| compound | space group | system | method | remark | result | experiment |
|---|---|---|---|---|---|---|
| RuRhAl₂ | Fm3̄m | - | r²SCAN | - | D(E) averaged from about 0.2 eV below to about 0.2 eV above E_F 0.260 states/eV per atom; mean carrier speed at the Fermi energy 8.925 10⁵ m/s; ħω_p (directional average) 6.476 eV; direction-averaged ρλ 10.90 10⁻¹⁶ Ω m² | - |
| La₂AsBi | R3̄m | - | optB88-vdW | - | mean atomic volume 33.0 Å³ per atom | - |
| TaNb₃TiN₅ | P3m1 | - | GGA-PBEsol | - | computed E_g 0.00 eV | - |
| AgCuBi₂S₂Te₂ | C2 | - | r²SCAN | - | ⟨d_NN⟩ (Bi site, 4-fold coordination) 2.892 Å | - |
| LiZrSe2 | P-3m1 | - | r2SCAN-L | - | D(E) averaged from about 0.2 eV below to about 0.2 eV above E_F 0.425 states/eV per atom; mean carrier speed at the Fermi energy 4.912 10⁵ m/s | - |
| ZrTiO₄ | C2 | +3% equibiaxial strain in (001) | MS-PBEl | - | computed smallest direct gap 3.399 eV | unstrained ZrTiO4 (alloy, Pbcn): band gap 3.65 eV (diffuse reflectance at room temperature) |
| CdHfO₃ | Cmcm | - | r²SCAN | - | unit cell dimension a 3.133 Å; lattice parameter b 10.17 Å; cell length c 7.692 Å; ρ_calc 9.185 g cm⁻³; mean NN distance 2.132 Å; average distance from Cd to its 8 nearest neighbors 2.487 Å | - |
| SrYRu₂Ge₂ | P4mm | - | r²SCAN | - | phonon contribution to the basal-plane electrical resistivity at 300 K 95.41 μΩ-cm; phonon resistivity ρ_ph parallel to c at T = 300 K 95.72 μΩ-cm; electron-phonon coupling parameter 0.408; electronic MFP λ_e (T = 300 K) 2.714 nm | - |
| BaSr3Cu2O4Se2 | I4mm | - | SevenNet-0 (machine-learned potential) | - | mean atomic volume 19.0 Å³ per atom | - |
| BaSrCu₂Si₂ | P3̄m1 | - | MACE-MPA-0 (machine-learned potential) | - | lowest zone-center optical phonon frequency (negative if imaginary) 70.17 cm^-1 | - |
| FeCo₂AlC | P4/mmm | +1% equibiaxial strain in (100) | GGA-PBEsol | - | lowest zone-center optical phonon frequency (negative if imaginary) 173.7 cm^-1 | - |
| Co₃Al₂Ge | Cmmm | - | vdW-DF2 | - | E_f -0.32 eV per atom | - |
| Ag₂ZnGeTe₄ | I4̄ | +2.4% shear, axes [100] and [001] | r²SCAN | - | mean NN distance 2.665 Å; shortest Zn–neighbor distance in the first coordination shell 2.637 Å; largest Zn–ligand distance in the first coordination shell 2.655 Å | - |
| NaAuSe | F4̄3m | - | r²SCAN | - | E_f -0.52 eV per atom | - |
| In₂AlNSb₂ | P3m1 | P = 4 GPa | DFT-LDA | - | mean atomic volume 23.5 Å³ per atom | - |
| Mg₂CdZn₃O₆ | P3m1 | - | GGA-PBEsol | - | mean atomic volume 10.1 Å³ per atom | - |
| CsRbSiH₆ | F4̄3m | - | RPA@r2SCAN | - | E_f -0.25 eV per atom | - |
| beta-ZrSi | Cmcm | - | PET-MAD-S 1.6 (machine-learned potential) | without LO-TO splitting | highest phonon wavenumber at q = 0 (without LO–TO splitting) 390 cm^-1 | - |
| K₂AgIrCl₆ | P3̄m1 | -0.5% axial strain in the [11̄00] direction | HSE | without LO-TO splitting | highest phonon wavenumber at q = 0 (without LO–TO splitting) 323 cm^-1 | - |
| Ir | - | +0.8% axial strain in the [110] direction | r²SCAN | - | electron-phonon coupling parameter 0.432; electronic MFP λ_e (T = 300 K) 8.438 nm | unstrained Ir (Fm-3m): electron–phonon coupling constant 0.34 (by McMillan's formula) |
| Ti₃Mo₂Ge₃C₈ | P3m1 | - | PET-OMAD-S (machine-learned potential) | - | E_f 0.31 eV per atom | - |
| Y₃Au₂Zn | P4/mmm | - | GGA-PBEsol | - | E_f -0.70 eV per atom | - |
| Ba2La2O2Se2S | C2/m | - | r²SCAN | - | E_f -2.83 eV per atom | - |
| KBiO2 | C2/c | +3% biaxial strain in the (010) plane | DFT-LDA | - | mean atomic volume 17.9 Å³ per atom | unstrained KBiO2 (C2/c): volume 18.92 Å³/atom (diffraction) |
| NbS | P-6m2 | - | r2SCAN+rVV10 | - | computed E_g 0.00 eV | - |
| Ga₅Sn | Cmmm | - | r²SCAN | - | ρ_calc 6.588 g cm⁻³; mean NN distance 2.932 Å; unit cell dimension a 4.297 Å; lattice parameter b 12.56 Å; cell length c 4.365 Å; ⟨d_NN⟩ (Ga site, 12-fold coordination) 3.021 Å | - |
| CaMgS₂ | P4/mmm | +1.2% equibiaxial strain in (001) | GGA-PBEsol | - | mean atomic volume 20.5 Å³ per atom | - |
| Cs₂LiBiBr₆ | Fm3̄m | - | GGA-PBEsol | - | computed smallest direct gap 3.223 eV | - |
| In₃Ga₂P₂Sb₃ | C2 | +0.8% equibiaxial strain in (010) | GGA-PBEsol | doubtful: the gap is so narrow that the bands may be crossed or inverted | computed smallest direct gap 0.084 eV | - |
| Cd3ZnSe4 | Amm2 | - | DFT-LDA | - | mean atomic volume 25.8 Å³ per atom | - |
| MgHgZn2Te2Se2 | C2 | - | SevenNet-0 (machine-learned potential) | - | mean atomic volume 29.2 Å³ per atom | - |
| SiSn | Pnnm | - | GGA-PBEsol | - | incompressibility 62 GPa | - |